Computed values

[DFT (PBEsol)] FeF3 (Pm-3m), +1.6% biaxial strain in the (001) plane: average volume per atom = 14.8 Å³/atom; vs experiment: unstrained FeF3 (R-3c): volume = 12.98 Å³/atom (diffraction)
[MEAM (force field)] 4H-Si (P63/mmc): average volume per atom = 20.1 Å³/atom; vs experiment: Si (Fd-3m): volume = 20.02 Å³/atom (298 K, diffraction)
[DFT (PBE)] Ge3Si (P-3m1): average volume per atom = 22.9 Å³/atom
[DFT (PBEsol)] YPtBi (F-43m), -0.8% uniaxial strain along [001]: average volume per atom = 24.4 Å³/atom
[SevenNet-0 (machine-learned potential)] hexagonal Y2O3 (P-3m1, No. 164): average volume per atom = 13.9 Å³/atom; vs experiment: Y2O3 (Ia-3): volume = 14.87 Å³/atom (diffraction)
[PET-OMAD-S (machine-learned potential)] AgYO2 (P63/mmc), -0.5% biaxial strain in the (11-20) plane: average volume per atom = 16.0 Å³/atom
[PBE+D3(BJ)] Zn4S3Te (Cm, No. 8), at 6 GPa: average volume per atom = 20.0 Å³/atom
[DFT-LDA] YInGa2Al2As6 (Cm): average volume per atom = 24.6 Å³/atom
[DFT (PBE)] Cd2MgSeTe2 (Cm, No. 8), +3% [010] uniaxial strain: average volume per atom = 33.9 Å³/atom
[r2SCAN meta-GGA] Be2NaBO3F2 (R32, No. 155), at 5 GPa: average volume per atom = 8.6 Å³/atom; vs experiment: Be2NaBO3F2 (C2) at ambient pressure: volume = 10.66 Å³/atom (diffraction)
[SevenNet-l3i5 (machine-learned potential)] NiPtCo2 (P4/mmm, No. 123): average volume per atom = 12.2 Å³/atom
[DFT (PBEsol)] ZnCdMg4O6 (P2/m, No. 10): average volume per atom = 10.1 Å³/atom
[PET-OMat-S (machine-learned potential)] SnSi4 (R-3m, No. 166), biaxial ε∥ = +1.2%, (10-10) plane: average volume per atom = 23.6 Å³/atom
[DFT-LDA] VTaS2 (R-3m, No. 166): average volume per atom = 14.0 Å³/atom
[DFT (PBE)] NbVO4 (P-42_1m, No. 113), ferromagnetic: average volume per atom = 11.1 Å³/atom
[PBE+D3(BJ)] AlB3N4 (Pmm2), at 4.5 GPa: average volume per atom = 9.0 Å³/atom
[DFT-LDA] trigonal Te: average volume per atom = 31.4 Å³/atom; vs experiment: volume = 33.99 Å³/atom (diffraction)
[DFT (PBE)] WS3 (P6/mmm): average volume per atom = 28.0 Å³/atom
[GFN1-xTB (tight binding)] GeSi5N8 (R-3m, No. 166), biaxial ε∥ = -1.5%, (0001) plane: average volume per atom = 9.0 Å³/atom
[PET-OMat-S (machine-learned potential)] Co3ScP2 (P6/mmm, No. 191): average volume per atom = 12.5 Å³/atom
[DFT (PBE)] SnNiAs2 (R3m, No. 160), +1% [11-20] uniaxial strain: average volume per atom = 23.6 Å³/atom
[DFT (PBEsol)] zinc-blende ZnO, biaxial ε∥ = -3%, (110) plane: average volume per atom = 11.5 Å³/atom; vs experiment: unstrained ZnO (P63mc): volume = 11.80 Å³/atom (diffraction)
[MACE-MPA-0 (machine-learned potential)] Fe3Co2Mn7 (P-4m2): average volume per atom = 10.8 Å³/atom
[DFT-LDA] CoCuIn (P3m1): average volume per atom = 13.2 Å³/atom
[r2SCAN meta-GGA] VTiC2 (R-3m, No. 166), biaxial ε∥ = -1%, (11-20) plane: average volume per atom = 9.4 Å³/atom
[TPSS] TiO2 (P4_2/nmc, No. 137), at 2 GPa: average volume per atom = 9.7 Å³/atom; vs experiment: TiO2 (P42/mnm) at ambient pressure: volume = 10.41 Å³/atom (diffraction)
[DFT (PBE)] FeCo2Si (Fm-3m, No. 225): average volume per atom = 11.1 Å³/atom
[MACE-MPA-0 (machine-learned potential)] Sn2Au3Cu3 (P-6m2, No. 187), biaxial ε∥ = +1.6%, (10-10) plane: average volume per atom = 17.6 Å³/atom
[PET-OMat-S (machine-learned potential)] Al5NbTi2 (Pmm2, No. 25): average volume per atom = 16.1 Å³/atom
[PET-OMat-S+D3(BJ) (machine-learned potential)] Zr2I3Br3 (Pm, No. 6), at 1 GPa: average volume per atom = 31.7 Å³/atom
[PET-OMat-S (machine-learned potential)] Cd4YSbO4 (P4/mmm, No. 123): average volume per atom = 18.5 Å³/atom
[r2SCAN meta-GGA] stannite SnCdCu2Se4, biaxial ε∥ = +1%, (001) plane: average volume per atom = 24.7 Å³/atom; vs experiment: unstrained SnCdCu2Se4 (I-42m): volume = 24.26 Å³/atom (diffraction)